Computed values

[rev-vdW-DF2] WSeTe (P-6m2, hexagonal), +2% isotropic strain within the (0001) plane: volume = 23.6 Å3/atom
[PBE] GaIn2ScN4 (P3m1, trigonal): volume = 14.7 Å3/atom
[r2SCAN] BaCaTi2O6 (P4mm) (remark: doubtful: it relaxed to a cell whose proportions differ from the given one's by over 8%): volume = 12.2 Å3/atom
[rev-vdW-DF2] MgPb3O4 (I4mm), +2.25% biaxial strain in the (001) plane: volume = 19.5 Å3/atom
[MACE-MPA-0 (machine-learned potential)] ordered Ga0.5Al0.5Sb (Pmc2_1, orthorhombic): volume = 29.8 Å3/atom
[EAM (force field)] PtAgCuAl (Pmmm), +1.2% uniaxial strain along [001] (remark: doubtful: it relaxed to a cell whose proportions differ from the given one's by over 8%): volume = 14.7 Å3/atom
[PET-OMAD-S+D3(BJ) (machine-learned potential)] ordered Ga0.5Al0.5N (P3m1, trigonal), P3m1 site ordering, fraction of unlike pairs = 33%: volume = 10.7 Å3/atom
[SevenNet-0+D3(BJ) (machine-learned potential)] SiO2 (silica) (I4_1/amd, tetragonal), uniaxially strained by -1.6% along [100]: volume = 8.5 Å3/atom [measured: unstrained SiO2 (P3221): volume 13.03 Å³/atom (diffraction)]
[GFN1-xTB (tight binding)] NiCo2Si6 (I4/mmm, tetragonal), uniaxially strained by -2% along [110]: volume = 14.0 Å3/atom
[r2SCAN] rocksalt zirconium nitride (Fm-3m, cubic): volume = 12.1 Å3/atom [measured: volume 11.99 Å³/atom (diffraction)]
[MACE-MPA-0 (machine-learned potential)] NbTaLi2O6 (R-3, rhombohedral): volume = 11.0 Å3/atom
[MACE-MPA-0 (machine-learned potential)] Hf5SnN6 (C2/m): volume = 12.1 Å3/atom
[GFN1-xTB (tight binding)] h-boron nitride, uniaxially strained by -0.75% along [1-100]: volume = 9.1 Å3/atom [measured: unstrained BN (P63/mmc): volume 9.04 Å³/atom (diffraction)]
[PET-OMat-S+D3(BJ) (machine-learned potential)] ordered MoSe0.75S1.25 (Cm, monoclinic): volume = 18.3 Å3/atom
[PBE+D3(BJ)] TaS2 (tantalum disulfide) (R-3m, rhombohedral), -1% isotropic strain within the (0001) plane: volume = 18.5 Å3/atom [measured: unstrained TaS2 (Fmm2): volume 35.06 Å³/atom (diffraction)]
[PBE] half-Heusler SnPdHf: volume = 21.4 Å3/atom [measured: volume 20.83 Å³/atom (diffraction)]